DFT results

r2SCAN run on SnHgSeTe [Pmm2, orthorhombic], +3% uniaxial strain along [010] finished: cell volume per atom = 29.4 Å3/atom
r2SCAN run on potassium copper selenide KCu4Se3 [P4/mmm, tetragonal] finished: cell volume per atom = 19.4 Å3/atom
PBE+D3(BJ) run on NaH4GaO4 [P2/m, monoclinic] finished: me* = 0.42 m_0
PBEsol run on palladium nickel silicide PdNiSi2 [P4mm, tetragonal], at 4.5 GPa finished: volume change = -2.365 %
PBE+rVV10L run on MoPBr [P-6m2, hexagonal] finished: electronic density of states near the Fermi level (within about 0.2 eV) = 0.885 states/eV per atom
PBEsol run on coesite (SiO2) [C2/c], -4.5% biaxial strain in the (001) plane, other dimensions held finished: average distance from each atom to its closest neighbor = 1.599 Å, shortest O–neighbor distance in the first coordination shell = 1.572 Å, maximum first-shell O–neighbour separation r_max = 1.618 Å
PBE run on vanadium disulfide (VS2), ultrathin sheet finished: lowest ω_opt(Γ) (< 0 if imaginary) = 221.8 cm^-1
PBEsol run on PdNiGe2 [Pmc21], -2.25% uniaxial strain along [010], other dimensions held finished: electronic density of states near the Fermi level (within about 0.2 eV) = 0.246 states/eV per atom, ΔE vs. the undeformed cell = 5.737 meV/atom, uniaxial tensile stress (negative in compression) = -5.058 GPa
HSEsol run on Cu2ScGaO4 [P-3m1] finished: calculated energy band gap = 2.24 eV
LDA run on sodium aluminum silicide NaAlSi [P4/nmm, tetragonal] finished: electronic density of states near the Fermi level (within about 0.2 eV) = 0.142 states/eV per atom
PBEsol run on titanium chromium nitride TiCrN2 [P2/m, monoclinic], +1.5% shear strain between [001] and [010] finished: average distance from each atom to its closest neighbor = 2.025 Å, shortest Ti–neighbor distance in the first coordination shell = 2.015 Å, maximum first-shell Ti–neighbour separation r_max = 2.147 Å
PBEsol run on GeSiC2 [P3m1, trigonal], +2% biaxial strain in the (0001) plane finished: ΔE vs. the undeformed cell = 14.05 meV/atom, direction-averaged in-plane stress σip (positive for tension) = 9.946 GPa
optB88-vdW run on indium gallium aluminum antimonide InGaAlSb3 [P3m1, trigonal] (remark: without LO-TO splitting) finished: highest optical phonon frequency at Γ = 300 cm^-1
PET-OMat-S+D3(BJ) (machine-learned potential) run on TiSn2S3Se3 [P3m1, trigonal], -0.75% biaxial strain in the (0001) plane finished: ΔE vs. the undeformed cell = 1.042 meV/atom, direction-averaged in-plane stress σip (positive for tension) = -0.974 GPa
MACE-MPA-0 (machine-learned potential) run on Cs6OI4 [R-3c] finished: bulk modulus K = 9 GPa
PET-OMat-S (machine-learned potential) run on Cs4Ge3S3 [Fmm2, orthorhombic] finished: lowest ω_opt(Γ) (< 0 if imaginary) = -112.7 cm^-1
GFN1-xTB (tight binding) run on silicon carbide (SiC) [Imm2, orthorhombic] (remark: without LO-TO splitting) finished: highest optical phonon frequency at Γ = 830 cm^-1 [experimental value: SiC (3C (zinc blende), F-43m): highest zone-centre phonon 797.5 cm⁻¹ (292 K, FTIR reflectance)]
LDA run on delta-tungsten mononitride, -1.6% uniaxial strain along [1-100] finished: electronic density of states near the Fermi level (within about 0.2 eV) = 0.481 states/eV per atom, average Fermi velocity = 7.420 10⁵ m/s, ΔE vs. the undeformed cell = 4.688 meV/atom, uniaxial tensile stress (negative in compression) = -9.506 GPa
SevenNet-l3i5 (machine-learned potential) run on KAuRe2O8 [I-4] finished: cell volume per atom = 16.8 Å3/atom
PET-OMAD-S (machine-learned potential) run on GeSi5 [C2/m, monoclinic] finished: cell volume per atom = 20.4 Å3/atom
PET-MAD-S 1.6 (machine-learned potential) run on Ge3Si5 [P3m1, trigonal], -1.5% biaxial strain in the (0001) plane (remark: without LO-TO splitting) finished: highest optical phonon frequency at Γ = 501 cm^-1
MACE-MPA-0 (machine-learned potential) run on B2 rubidium fluoride finished: GH = 12.04 GPa, modulus of elasticity (Hill average) = 32.50 GPa, energy difference ΔE vs. the rock salt (B1) structure = 98.35 meV/atom, Poisson's ratio (Voigt–Reuss–Hill average) = 0.349 [experimental value: RbF (NaCl structure, Fm-3m): Young's modulus 33.35 GPa (polycrystal, 298 K, Voigt-Reuss-Hill average of single-crystal constants, from single-crystal elastic constants); RbF (rock salt, Fm-3m): Poisson's ratio 0.299 (295 K, Hill average of single-crystal constants, ultrasonic pulse); RbF (rocksalt, Fm-3m): shear modulus 13 GPa]
PBE run on HgSiN2 [P3m1, trigonal], at 10 GPa finished: a-axis lattice constant = 3.055 Å, cell length c = 5.885 Å, crystallographic density Dx = 8.962 g cm⁻³, average distance from each atom to its closest neighbor = 1.836 Å
PBEsol run on titanium platinum telluride TiPtTe4 [P2/m, monoclinic], at 6 GPa finished: magnetization M = 0.00 Bohr magnetons per atom
PBEsol run on tetrataenite (NiFe) finished: magnetization M = 1.57 Bohr magnetons per atom [experimental value: Fe0.5Ni0.5 (alloy, Fm-3m): saturation moment per atom 1.65 μB (magnetisation)]
PET-MAD-S 1.6 (machine-learned potential) run on bcc strontium, -0.8% biaxial strain in the (001) plane finished: cell volume per atom = 55.7 Å3/atom [experimental value: unstrained Sr (Fm-3m): volume 56.32 Å³/atom (diffraction)]
GLLB-SC run on HZO (HfZrO4) [Pc, monoclinic] finished: me* = 2.30 m_0
PET-OMAD-S+D3(BJ) (machine-learned potential) run on aluminum gallium nitride AlGaN2 [Pmc21, orthorhombic] finished: cell volume per atom = 10.7 Å3/atom
PET-MAD-S 1.6 (machine-learned potential) run on Cs2ClBr [P4mm, tetragonal] finished: cell volume per atom = 37.8 Å3/atom
PBEsol run on SnGe3Se4 [Cmmm] finished: crystallographic density Dx = 5.983 g cm⁻³, average distance from each atom to its closest neighbor = 2.794 Å, a-axis lattice constant = 8.018 Å, lattice parameter b = 11.32 Å, cell length c = 3.991 Å, average distance from the Se site to its 6 nearest neighbors = 2.830 Å
PBE run on In6SbBi5 [Pmm2, orthorhombic], +1% biaxial strain in the (001) plane finished: cell volume per atom = 31.1 Å3/atom
r2SCAN run on Ga5NP3As [Imm2, orthorhombic] finished: bulk modulus K = 96 GPa